At the r²SCAN+U level, orthorhombic CoNaSbO4 [Imma] shows an E_f of -1.58 eV per atom.
According to r²SCAN+U, triclinic TiAg2F8 [P1] has an E_f of -2.33 eV per atom.
According to DFT-r2SCAN, tetragonal WCuRa2O6 [I4/mmm] has an E_f of -2.41 eV per atom.
According to HSEsol, tetragonal LiRbSe [P4/nmm] has an E_f of -1.32 eV per atom.
According to r²SCAN+U, orthorhombic NbFePb2O6 [Amm2] has an E_f of -2.04 eV per atom.
At the r²SCAN+rVV10 level, triclinic cesium copper trichloride [P-1] shows an E_f of -1.38 eV per atom.
According to r²SCAN+rVV10, tetragonal cesium cadmium chloride [P4/mmm] has an E_f of -1.78 eV per atom. Experiment gives CsCdCl3 (6-layer polytype, P63/mmc) a formation enthalpy of -873 kJ/mol (powder, 298.1 K, solution calorimetry).
At the r²SCAN+rVV10 level, monoclinic PdTeCl [C2/m] shows an E_f of -0.52 eV per atom.
According to DFT-PBE, monoclinic aluminum selenide [Cc] has an E_f of -0.84 eV per atom. As measured, it has a formation enthalpy of -566.8 kJ/mol (powder, 298 K, tabulated standard enthalpy of formation).
At the r²SCAN+D4 level, Te3I2 [C2/m] shows an E_f of 0.12 eV per atom.
At the DFT-r2SCAN level, Na3BN2 [C2/m] shows an E_f of -0.61 eV per atom.
At the DFT-PBE level, NdMgAg2 [Fm-3m] shows an E_f of -0.29 eV per atom.